First-principles data

| Compound | Symmetry | Case | Functional | Remark | Result | expt. |
|---|---|---|---|---|---|---|
| Mn2SiTe4 | I-4 | - | r²SCAN+rVV10 | - | net spin moment 0.0 μB/atom | - |
| C38-type manganese aluminum germanide | - | - | r²SCAN | - | largest atomic magnetic moment 2.59 Bohr magnetons; μ_0M 0.62 T; Fermi-level spin polarization magnitude 45 %; energy gain of the FM state over the most stable alternative spin configuration 18 meV per magnetic atom | ordered moment = 1.4 μB (powder, for Mn, neutron diffraction), saturation magnetisation = 0.36 T |
| AlF2NSeSi | P2_1/c | - | r²SCAN+rVV10 | - | volume per atom 15 Å³ per atom | - |
| (112) Fe5GaMn2N8 surface | I-4m2 | - | r²SCAN | - | γ_surf 1.6 J m⁻² | - |
| FeN2Sr | P2_1 | - | r²SCANh | - | calculated E_gap 0.6 eV | - |
| hexagonal tricopper phosphide | - | - | r²SCAN+rVV10 | - | net spin moment 0.0 μB/atom | - |
| CuFeGaO5Rh | Cmc2_1 | - | r²SCAN+U+rVV10 | the magnetic order is undecided | net spin moment 0.0 μB/atom | - |
| Mn2O3 (manganic oxide) | C2/c | - | r²SCAN+U | - | density ρ 5.06 g/cm3 | Mn2O3 (phase not stated): density = 4.8 g/cm³ |
| MnTiO2(OH)2 | Fdd2 | - | r²SCAN+U | - | largest atomic magnetic moment 4.19 Bohr magnetons; μ_0M 0.00 T; energy gain of the FM state over the most stable alternative spin configuration -19 meV per magnetic atom | - |
| TiTaFe6 | R-3m | (10-14) surface | r²SCAN | - | γ_surf 2.6 J m⁻² | - |
| Mg3N3Sc | P-31m | - | r²SCAN | - | formation energy per atom -1.0 eV/atom | - |
| Ca2Sc2O5 | Pnma | - | r²SCAN | - | density ρ 3.40 g/cm3; E_hull (compound itself excluded from the hull) 83 meV per atom; cohesive energy 6.44 eV/atom | - |